Computed values

Crystal	Space group	System	Theory	Result	lab value
BaCo2As2	I4/mmm	same cell size and shape as SrCo2As2	DFT-PBEsol	net magnetic moment μ 0.20 μB/atom	-
TiSi2O6	C2	ε_biax = +1% in the (100) plane, all other strains zero	DFT-PBEsol	avg. NN distance rNN 1.647 Å; shortest Ti–neighbor distance in the first coordination shell 1.802 Å; maximum first-shell Ti–neighbour separation r_max 1.807 Å	-
Sn2HfSiO8	Cmm2	-	DFT-PBEsol	theoretical density 7.145 g/cm^3; avg. NN distance rNN 1.909 Å; unit cell dimension a 6.556 Å; lattice parameter b 6.570 Å; unit-cell parameter c 6.173 Å; avg. NN distance at the Hf site (6 neighbors) 2.058 Å	-
Pb2InVO6	Pmm2	ε_biax = +2% in the (001) plane, all other strains zero	DFT (LDA)	theoretical direct band gap 1.170 eV	-
SnReS4	P3m1	-	r2SCAN+rVV10	theoretical VBM–CBM gap 0.00 eV	-
GaAlO3	R-3	+1.5% biaxial strain in the (0001) plane	HSE06@PBE	theoretical direct band gap 5.157 eV	GaAlO3 (alloy, R-3c): band gap 6.45 eV (film, XPS energy-loss onset)
CuZnFe4O8	R3m	-	PBE+U	formation energy from the elements -1.58 eV atom⁻¹	-
La11Ni4Hg9	Cmmm	-	DFT-PBE	maximum atom-resolved spin moment 0.000 μ_B	-
Mg3CdCu4O8	Pm	-	DFT-PBEsol	net magnetic moment μ 0.06 μB/atom	-
FeZn3C4	Immm	at 12 GPa	DFT-PBEsol	maximum first-shell Zn–neighbour separation r_max 2.792 Å; volume change -6.247 %	-
SnSi5Ge6	P3m1	ε_biax = +3% in the (0001) plane, all other strains zero	SevenNet-l3i5 (machine-learned potential)	strain energy per atom 19.62 meV per atom; mean in-plane stress σ∥ (positive = tensile) 4.197 GPa	-
Zn3SSeTe	Imm2	-	DFT-r2SCAN	V/N 23.4 Å³/atom	-
Mn2IrNi	C2/m	-	SevenNet-0 (machine-learned potential)	Debye temperature from elastic constants 350.3 K	-
ZnCdC2O6	R-3	-	MACE-MPA-0 (machine-learned potential)	V/N 10.9 Å³/atom	-
Nb2O5 (diniobium pentoxide)	Pbam	-	DFT-PBE	unit cell dimension a 5.730 Å; lattice parameter b 12.10 Å; unit-cell parameter c 3.585 Å; theoretical density 3.552 g/cm^3; avg. NN distance rNN 1.855 Å; shortest Nb–neighbor distance in the first coordination shell 1.801 Å	Nb2O5 (phase not stated): density 4.47 g/cm³ (given as specific gravity)
MgLuIn3Al3	P-4m2	-	DFT-PBEsol	formation energy from the elements -0.14 eV atom⁻¹	-